Calculated properties

When alpha-titanium (under biaxial strain of +1.5% in the (10-10) plane) is calculated with spline MEAM (force field), the volume is 17.7 Å³ per atom. When unstrained Ti (P63/mmc) is measured, the volume is 17.66 Å³/atom (diffraction).

When triclinic InSb2Te [P-1] is calculated with DFT-PBEsol, the volume is 29.4 Å³ per atom.

We ran PET-OMAD-S (machine-learned potential) on MgLaRh4 [F-43m] and found that its volume is 17.2 Å³ per atom.

When tetragonal CdZn2STe2 [I-4m2] is calculated with DFT-PBEsol, the volume is 26.6 Å³ per atom.

We ran PET-OMat-S (machine-learned potential) on monoclinic Cd3In3Bi3SeS2 [Cm] and found that its volume is 34.0 Å³ per atom.

We ran optB88-vdW on orthorhombic SrPdSn3 [Fmm2] and found that its volume is 27.9 Å³ per atom. Experimentally, SrPdSn3 (I4mm) has a volume of 25.77 Å³/atom (diffraction).

We ran DFT (r2SCAN) on Ti2IrNiCu2Al2 [P-4m2] and found that its volume is 13.4 Å³ per atom.

When tetragonal Sc2AuAg3 [P4mm] is calculated with PET-OMat-S (machine-learned potential), the volume is 18.9 Å³ per atom.